| Compound | Space group | Case | Functional | Remark | Result | measured |
|---|---|---|---|---|---|---|
| Ti2TaWN2 | P4mm, #99 | - | PBEsol | without LO-TO splitting | top optical phonon 588 cm-1 | - |
| CoNiPd | Imm2, #44 | - | GAM | - | density of states within about 0.2 eV of the Fermi level 0.977 states/eV per atom; mean Fermi velocity 2.975 10⁵ m/s; spin polarisation near the Fermi level -73.47 %; largest spin moment on one atom 2.045 μB | - |
| MgTlO6Br | P312 | - | r²SCAN | - | lowest optical phonon at the zone centre (negative if imaginary) 80.02 cm⁻¹ | - |
| Tl2NaIrF6 | Fm-3m, #225 | - | HSE06 | - | volume 16.1 Å³/atom | - |
| Sr5LaMg2Ag4 | I4/mmm, #139 | - | r²SCAN | - | density of states within about 0.4 eV of the Fermi level 0.774 states/eV per atom; shear modulus (Hill average) 13.94 GPa; Young's modulus (Hill average) 36.01 GPa; elastic constant C11 50.01 GPa; elastic constant C12 18.09 GPa; elastic constant C13 22.45 GPa | - |
| ZrTiNi2Ge2 | R3m, #160 | - | PET-OMat-S (machine-learned potential) | - | volume 16.1 Å³/atom | - |
| ordered Cd0.8Hg0.2Te | R3m, #160 | at p = 8 GPa | HSE06 | - | calculated smallest direct gap 1.416 eV | Cd0.8Hg0.2Te (alloy, F-43m) at ambient pressure: band gap 1.05 eV (300 K, optical transmission) |
| Na5PS | P4/mmm, #123 | - | PBEsol | doubtful | static permittivity 15.9 | - |
| BaPt2Zn2 | I4/mmm, #139 | - | PET-OMAD-S (machine-learned potential) | - | elastic constant C44 37.16 GPa; Poisson's ratio (Hill average) 0.363; longitudinal speed of sound in a polycrystal 3.506 km/s; transverse speed of sound in a polycrystal 1.626 km/s; elastic Debye temperature 199.9 K | - |
| GdNbO4 | I41/amd | - | r²SCAN | - | lowest optical phonon at the zone centre (negative if imaginary) 83.42 cm⁻¹ | - |
| K2ScCl5 | P4/mmm, #123 | - | N12-SX | - | calculated smallest direct gap 4.865 eV | - |
| tantalum arsenide | R3m, #160 | - | HSEsol | - | volume 17.0 Å³/atom | - |
| Cu2InSb2 | P-3m1, #164 | - | PBEsol | - | calculated band gap 0.00 eV | - |
| Ti2Ni2GeSi | P4mm, #99 | - | WC | doubtful: it includes the strain energy of another functional's geometry | energy of formation -0.74 eV/atom | - |
| InGeGaTe3 | I4mm, #107 | +1% (100) biaxial strain | PET-OMat-S (machine-learned potential) | without LO-TO splitting | top optical phonon 148 cm-1 | - |
| CuGaCl4 | I-4, #82 | - | PBEsol | - | shear modulus (Hill average) 6.42 GPa; Young's modulus (Hill average) 15.22 GPa; elastic constant C11 13.00 GPa; elastic constant C12 1.12 GPa; elastic constant C13 8.44 GPa | - |
| Zr4SbC2As | P-6m2, #187 | - | HSE06 | doubtful: the average over energy may be far from the value at the Fermi level itself, and can even change the other way | density of states within about 0.2 eV of the Fermi level 0.454 states/eV per atom | - |
| ordered In0.25Al0.75Sb | Pmm2, #25 | - | r²SCAN | - | volume 30.8 Å³/atom | - |
| InAlPAs | Pmm2, #25 | - | HSE06 | - | volume 24.2 Å³/atom | - |
| Ti2VPd3Ge3 | Amm2 | - | PBEsol | not the ground state; doubtful | energy of formation -0.61 eV/atom | - |
| Cs3Ag2Cl2Br3 | I4/mmm, #139 | - | MACE-MPA-0 (machine-learned potential) | - | energy of formation -1.40 eV/atom | - |
| CuHg2AlSe2S2 | Fmm2, #42 | - | PBEsol | - | energy of formation -0.44 eV/atom | - |
| V3Mo5 | P4/mmm, #123 | at p = 8 GPa | PET-OMat-S (machine-learned potential) | - | lowest optical phonon at the zone centre (negative if imaginary) 69.16 cm⁻¹ | - |
| NiZnAs | P4/nmm, #129 | - | PBEsol | - | elastic constant C33 242.5 GPa; elastic constant C44 46.35 GPa; Drude plasma energy (mean over directions) 4.970 eV; Drude plasma energy (in the basal plane) 5.027 eV; Drude plasma energy (along c) 4.856 eV; resistivity times mean free path, ρλ (mean over directions) 11.40 10⁻¹⁶ Ω m² | - |
| TiNbMo | Imma, #74 | - | PBEsol | - | phonon-limited resistivity at 300 K 21.6 μΩ cm | - |
| calcium orthostannate | Pbam, #55 | - | r²SCAN | - | lowest optical phonon at the zone centre (negative if imaginary) 107.2 cm⁻¹; mean lattice thermal conductivity at 300 K 11.28 W/(m K); mean lattice thermal conductivity at 300 K with a single isotope of each element 11.47 W/(m K) | - |
| ScHfSnN | P-6m2 | - | LDA | - | density of states within about 0.2 eV of the Fermi level 0.354 states/eV per atom | - |
| CsAcTe2 | P63/mmc, #194 | - | DD-PBE0 | - | calculated smallest direct gap 3.322 eV | - |
| Ba3Al2MoO9 | P-3m1, #164 | at p = 6 GPa | LDA | - | volume 11.5 Å³/atom | - |
| In4SnO8 | C2/m, #12 | uniaxial strain ε = -1.6% along [001] | PBEsol | without LO-TO splitting | top optical phonon 692 cm-1 | - |
| Bi2Pd | C2/m, #12 | - | r2SCAN+D3(BJ)-ATM | - | density of states within about 0.4 eV of the Fermi level 0.409 states/eV per atom | - |
| MgCdCa2O4 | R3m, #160 | - | SevenNet-l3i5 (machine-learned potential) | - | elastic constant C44 17.21 GPa; Poisson's ratio (Hill average) 0.376; longitudinal speed of sound in a polycrystal 5.603 km/s; transverse speed of sound in a polycrystal 2.500 km/s; elastic Debye temperature 330.2 K | - |